Simulation summary

Ag2 Cd1 Cl6 Ge1 (R3, rhombohedral), lattice fixed to that of Ag₂PbGeCl₆
functional: r²SCAN
mean nearest-neighbor separation: 2.574 Å
mean Cd-site bond distance (CN = 6): 2.727 Å

Ag1 Ba4 Li3 P4 (Imm2, orthorhombic)
functional: SCAN0
calculated electronic band gap: 2.26 eV

Br1 Cl2 H3 I3 K3 (P1, triclinic)
functional: PBEsol
enthalpy of formation: -1.06 eV per atom

Rb2 S2 Sc1 Se2 Y1 (P2/m, monoclinic)
functional: r²SCAN
remark: doubtful
electron effective mass m*: 0.66 m0

Li1 Mg2 Ni1 (P4/mmm, tetragonal)
functional: r²SCAN
remark: doubtful
average band velocity magnitude at EF: 5.104 10⁵ m/s

HfPtNiZn (F-43m), -1% biaxial strain in the (111) plane
functional: PET-OMat-S (machine-learned potential)
V/N: 15.3 Å3/atom

CoSi (C2/m)
functional: PBEsol
remark: without LO-TO splitting
highest-frequency Γ mode without LO–TO splitting: 438 cm-1
experiment: CoSi (P213): highest zone-centre phonon = 420 cm⁻¹ (single crystal, infrared reflectivity)

wurtzite boron monophosphide, +1.6% [112̄0] uniaxial strain
functional: vdW-DF3-opt2
strain energy: 3.554 meV atom⁻¹
σ (uniaxial, tension positive): 6.053 GPa

Zn3Cd2HgTe6 (P3m1)
functional: r²SCAN
V/N: 31.9 Å3/atom

TaNb2Au6Pb3 (Cmmm)
functional: LDA
V/N: 19.1 Å3/atom

S4 Sc1 Y3 (Pm3̄m, cubic)
functional: PBEsol
enthalpy of formation: -2.08 eV per atom

Au1 Ba4 Cu1 P4 Pd2 (Imm2, orthorhombic)
functional: r2SCAN+SOC
DOS near EF (about ±0.4 eV): 0.284 states/eV per atom
ΔH_mix relative to Ba₂PdCuP₂ (P6̄m2) and Ba₂PdAuP₂ (P6̄m2): -1.568 meV atom⁻¹

TaWGe2Si2 (Cmmm)
functional: PET-OMAD-S (machine-learned potential)
compression modulus: 182 GPa

Ta5 Zn1 (P6̄2m, hexagonal)
functional: OFR2
DOS near EF (about ±0.2 eV): 1.323 states/eV per atom

Ga6 N8 Si1 Zn1 (P4̄2m, tetragonal)
functional: r²SCAN
remark: doubtful
harmonic mean of the directional hole effective masses: 0.999 m0

copper(II) oxide (P4₂/mmc, tetragonal)
functional: WC
V/N: 10.8 Å3/atom
experiment: CuO (C2/c): volume = 10.11 Å³/atom (diffraction)

Fe3Ga (Immm), +2% uniaxial strain along [010], other dimensions held
functional: r²SCAN
lowest q = 0 optical phonon frequency ν_opt (minus sign if imaginary): 127.8 cm-1

Cu1 Fe1 N1 (P4/nmm, tetragonal)
functional: PBEsol
DOS near EF (about ±0.2 eV): 0.776 states/eV per atom
DOS spin polarization near EF: -47.60 %
largest single-site spin moment (m_max): 1.767 μB

N1 P1 Ti2 (P6₃/mmc, hexagonal)
functional: LDA
V/N: 11.6 Å3/atom

Ga1 Ge1 Mn1 (P4/nmm, tetragonal), [110], [001] shear strain component = +1.5%
functional: r²SCAN
calculated electronic band gap: 0.00 eV

Ag1 Co2 Ga2 (P3̄m1, trigonal)
functional: HSE06
remark: doubtful
lowest q = 0 optical phonon frequency ν_opt (minus sign if imaginary): 79.29 cm-1

Ag2 Ir1 Mg6 (P3̄m1, trigonal)
functional: PET-OMAD-S (machine-learned potential)
V/N: 18.1 Å3/atom

Ag2 Pd1 Y3 (P4/mmm, tetragonal)
functional: r2SCAN+D3(BJ)-ATM
V/N: 22.7 Å3/atom

Pt2 Ta1 (Immm, orthorhombic), 12 GPa
functional: MACE-MPA-0 (machine-learned potential)
lowest q = 0 optical phonon frequency ν_opt (minus sign if imaginary): 101.0 cm-1

Ga2 N1 Sb1 (Pmc2₁, orthorhombic)
functional: LDA
DOS near EF (about ±0.2 eV): 0.200 states/eV per atom

PdSO4 (C2/c)
functional: WC
remark: doubtful: it includes the strain energy of another functional's geometry
enthalpy of formation: -0.87 eV per atom

Au2 H1 P1 S4 (P1, triclinic)
functional: r²SCAN
lattice parameter a: 6.158 Å
lattice parameter b: 6.171 Å
c lattice constant: 6.328 Å
crystal density: 4.787 g cm⁻³
mean nearest-neighbor separation: 1.944 Å
minimum distance from H to its nearest neighbors: 1.351 Å

Mg3Mn3Se4Te2 (P3m1), on the lattice of Mg3Zn3Se4Te2
functional: LDA
net spin moment: 1.24 μ_B/atom

ordered In₀.₂₅Ga₀.₅Al₀.₂₅P (I4̄, tetragonal)
functional: r²SCAN
lowest q = 0 optical phonon frequency ν_opt (minus sign if imaginary): 99.84 cm-1
average κL at 300 K: 37.05 W/mK
phonon thermal conductivity perpendicular to the c-axis at 300 K: 38.16 W/mK
c-axis component of the lattice thermal conductivity tensor at 300 K: 34.84 W/mK
average κL at 300 K (isotopically pure): 37.62 W/mK

Ga3AlN3Sb (Cm), -1.2% biaxial strain in the (001) plane
functional: r²SCAN
longest Sb bond length in the first coordination shell: 2.473 Å
ε⊥ (normal to the (001) plane): 1.513 %

S1 Se3 Ta1 W1 (P3m1, trigonal)
functional: rVV10
compression modulus: 51 GPa

Y2NbVO8 (I-4)
functional: PBEsol
V/N: 11.9 Å3/atom